We ran BEEF-vdW on YMn₂Cu (R3m) and found that its atomic volume is 16.8 A^3/atom.
When ZrTi₂Ni₃Si₃ (P3m1) ((0001)-plane biaxial strain: +1.5%) is calculated with DFT-r2SCAN, the lowest optical phonon frequency at Γ (imaginary shown as negative) is 119.1 cm-1.
We ran DFT-r2SCAN on Pb₂Sn₂HgS₅ (Cm) and found that its enthalpy of formation is -0.49 eV/atom.
When BaHBrCl (Pm) is calculated with DFT-r2SCAN, the ε_s is 8.2.
We ran MACE-MPA-0 (machine-learned potential) on Hf₃Ru₆InGa₂ (Immm) and found that its K_0 is 202 GPa.
We ran DFT-r2SCAN on CuInSb (P3m1) and found that its density ρ is 7.343 g/cc, its average nearest-neighbor distance ⟨d_NN⟩ is 2.662 angstrom, its lattice parameter a is 4.214 angstrom, its lattice constant c is 4.414 angstrom and its average nearest-neighbor distance at the 6-coordinate Cu site is 2.692 angstrom.
When CoNi₂ (I4/mmm) ((001)-plane biaxial strain: -0.5%) is calculated with optB88-vdW, the net magnetization is 0.97 Bohr magnetons per atom.
When Hg3ZnTe4 (I-42m) is calculated with Stillinger-Weber (force field), the Hill shear modulus is 15.68 GPa, the isotropic Young's modulus in the Voigt–Reuss–Hill (VRH) scheme is 42.12 GPa, the elastic stiffness constant C11 is 60.61 GPa, the elastic stiffness constant C12 is 36.59 GPa, the elastic stiffness constant C13 is 36.78 GPa and the elastic stiffness constant C33 is 60.60 GPa.
When Ba2Bi2O2Se3 (C2/m) is calculated with DFT-r2SCAN, the atomic volume is 26.9 A^3/atom. Experiment gives Ba2Bi2O2Se3 (P21/c) a volume of 26.45 Å³/atom (295 K, diffraction).
When V₂Nb₃N₅ (P6̄m2) is calculated with DFT-PBEsol (remark: without LO-TO splitting), the highest phonon wavenumber at q = 0 (without LO–TO splitting) is 643 cm-1.
When HfNiP (P6̄m2) ((0001)-plane biaxial strain: -1.2%) is calculated with DFT-r2SCAN, the ε_⊥ (normal to the (0001) plane) is 1.115 %.
When Hf3ZrSe8 (C2/m) is calculated with DFT-r2SCAN, the atomic volume is 25.4 A^3/atom.